DFT results

With PET-OMAD-S (machine-learned potential), we obtain for intermetallic HfZrIn (Ima2) a bulk modulus K of 103 GPa.
With DFT-r2SCAN, we obtain for RbF (rubidium fluoride) (F-43m) a bulk modulus K of 20 GPa. Measurements on RbF (Fm-3m) find a bulk modulus of 28 GPa (single crystal, from single-crystal elastic constants).
Calculations on lithium tin arsenide (LiSn2As2) (R-3m) with PET-MAD-S 1.6 (machine-learned potential) yield a bulk modulus K of 39 GPa.
Calculations on intermetallic NiCuAl2 (P4/mmm) with DFT-PBEsol yield a bulk modulus K of 153 GPa.
With MACE-MPA-0 (machine-learned potential), we obtain for NiCsP3O9 (R3) a bulk modulus K of 45 GPa.
With PET-OMAD-S (machine-learned potential), we obtain for Hf4VC5 (R-3m) a bulk modulus K of 244 GPa.
With PET-OMAD-S (machine-learned potential), we obtain for Cu3GaN (Pm-3m) a bulk modulus K of 129 GPa.
Calculations on β-cobalt with DFT-PBE yield a bulk modulus K of 215 GPa. In experiments on it, the bulk modulus is 182 GPa (300 K).
With MS2, we obtain for B2 rhodium aluminide (Pm-3m) a bulk modulus K of 216 GPa.
With PET-OMAD-S (machine-learned potential), we obtain for TiN (titanium nitride) (in the ZrN lattice) a bulk modulus K of 104 GPa. In experiments on unstrained TiN (cubic, Fm-3m), the bulk modulus is 325 GPa.
Calculations on NaCl-type gadolinium monosulfide with DFT-PBEsol (remark: not the ground state) yield a bulk modulus K of 94 GPa. In experiments on it, the bulk modulus is 120 GPa.
With EAM (force field), we obtain for intermetallic CoPdNi2 (Pmm2) a bulk modulus K of 154 GPa.
Calculations on In3Al3N5P (P3m1) with PET-OMAD-S (machine-learned potential) yield a bulk modulus K of 133 GPa.
With DFT-PBE, we obtain for Al (aluminum) a bulk modulus K of 79 GPa. Measurements on it find a bulk modulus of 75 GPa (adiabatic).
With PET-MAD-S 1.6 (machine-learned potential), we obtain for Mg4SSe2Te (P3m1) a bulk modulus K of 46 GPa.
With SevenNet-0 (machine-learned potential), we obtain for CsSb2Se6 (Fd-3m) a bulk modulus K of 37 GPa.